DFT results

Formula  Symmetry  System  Method  Remark  Result  expt.
MgZn2HgSe4  Pmm2  +1% biaxial strain in the (001) plane  PBE+D3(BJ)  -  volume 25.1 Å³ per atom  -
TlInTe5  C2  -  DFT-PBEsol  -  density 6.792 g/cm³; mean distance to the nearest neighbour 2.871 Å; lattice constant a 11.28 Å; lattice constant b 22.07 Å; lattice constant c 7.973 Å; β of the conventional cell 135.0 °  -
IGZO (InGaZnO4)  R3m  under uniaxial strain of +1% in the [11-20] direction  DFT-PBEsol  -  hole mass (harmonic mean over directions) 0.956 m_e  -
CdHfBi2  R-3m  -  DFT-PBE  -  lowest optical phonon at the zone centre (negative if imaginary) 14.00 cm⁻¹  -
LiAgTaNbO6  R3  -1% uniaxial strain along [1-100]  DFT-PBEsol  -  mean transverse strain 0.290 %  -
GeZrO4  Cmmm  -  PW91  without LO-TO splitting  highest zone-center phonon frequency 756 cm⁻¹  GeZrO4 (I41/a): highest zone-centre phonon 802 cm⁻¹ (powder, Raman spectroscopy)
TaZrCN  R3m  -  DFT-PBEsol  -  formation energy -1.24 eV per atom  -
CoNi2Al6  I4/mmm  -  SevenNet-0 (machine-learned potential)  -  volume 14.9 Å³ per atom  -
YRu2Si2  I4/mmm  -  DFT-PBE  without LO-TO splitting  highest zone-center phonon frequency 390 cm⁻¹  -
Li4TeO5  P-1  -1.5% biaxial strain in the (010) plane  DFT-PBEsol  -  longest distance from Li to its first shell of neighbours 2.479 Å; strain normal to the (010) plane 1.199 %  -
TaVO5  I4mm  pressurized to 4 GPa  DFT-PBEsol  -  calculated smallest direct gap 0.153 eV  -
ScInO3  R-3  -0.5% (0001) biaxial strain  MACE-MPA-0 (machine-learned potential)  -  energy relative to the unstrained cell 0.628 meV/atom; mean in-plane stress, positive in tension -1.507 GPa  -
ordered Sn0.3Ge0.3Si0.4  Imm2  (100) in-plane biaxial strain of +3.6%, no out-of-plane cell relaxation  GFN1-xTB (tight binding)  -  energy relative to the unstrained cell 30.61 meV/atom; mean in-plane stress, positive in tension 4.872 GPa  -
rock-salt lithium chloride  -  under uniaxial strain of -1% in the [111] direction  DFT-r2SCAN  -  calculated smallest direct gap 7.260 eV  unstrained LiCl (NaCl structure, Fm-3m): band gap 9.4 eV
L12 TiPt3  Pm-3m  -  DFT-PBEsol  doubtful  density of states within about 0.2 eV of the Fermi level 0.367 states/eV per atom  -
Bi2Sr2MgCu2O8  I4/mmm  pressurized to 4.5 GPa  PBE+D3(BJ)  -  volume 13.2 Å³ per atom  -
ordered AlSe0.5S0.5  R3m  -  DFT (LDA)  -  calculated band gap 1.06 eV  -
Sr2ZrTiO6  P4/mmm  -  rSCAN  -  calculated band gap 2.23 eV  -
Sr3LaTa3O12  R3m  -  SevenNet-0 (machine-learned potential)  -  formation energy -3.11 eV per atom  -
TiSn  P63/mmc  -  DFT-PBEsol  -  volume 24.5 Å³ per atom  -
CdSiBi2  P3m1  -  PET-MAD-S 1.6 (machine-learned potential)  -  elastic constant C44 10.61 GPa; Poisson's ratio (Hill average) 0.403; longitudinal speed of sound in a polycrystal 2.676 km/s; transverse speed of sound in a polycrystal 1.079 km/s; elastic Debye temperature 111.6 K  -
Ca3NP  Pm-3m  -  HSE06@PBE  -  calculated smallest direct gap 1.873 eV  -
Mg5Zn2O7  R-3m  -  rigid-ion Morse (force field)  without LO-TO splitting  highest zone-center phonon frequency 718 cm⁻¹  -
Pt2AuAg  P2/m  strained +1.8% in shear between [010] and [001]  DFT (LDA)  -  density of states within about 0.2 eV of the Fermi level 0.473 states/eV per atom; energy relative to the unstrained cell 0.808 meV/atom; shear stress 0.932 GPa  -
Zn5HgS6  P3m1  -  SevenNet-0 (machine-learned potential)  without LO-TO splitting  highest zone-center phonon frequency 305 cm⁻¹  -
PbSi2  C2/m  -  DFT-PBE  -  density of states within about 0.2 eV of the Fermi level 0.094 states/eV per atom  -
Ti2CuAl  Pmmm  -  DFT-r2SCAN  -  formation energy -0.25 eV per atom  -
Ge2Ni2O5  P-3m1  -  rev-vdW-DF2  -  volume 12.0 Å³ per atom  -
BaCaW2O8  I-4  -1.5% (001) biaxial strain  DFT-PBEsol  -  strain normal to the (001) plane 1.551 %  -
Pb2MgFeO4  Pmmm  -  DFT-PBEsol  -  volume 14.0 Å³ per atom  -
W3AlC2  P63/mmc  -  DFT-PBEsol  -  volume 12.3 Å³ per atom  -
AuCu2Sn  Pmmn  -  DFT-PBE  -  volume 16.4 Å³ per atom  -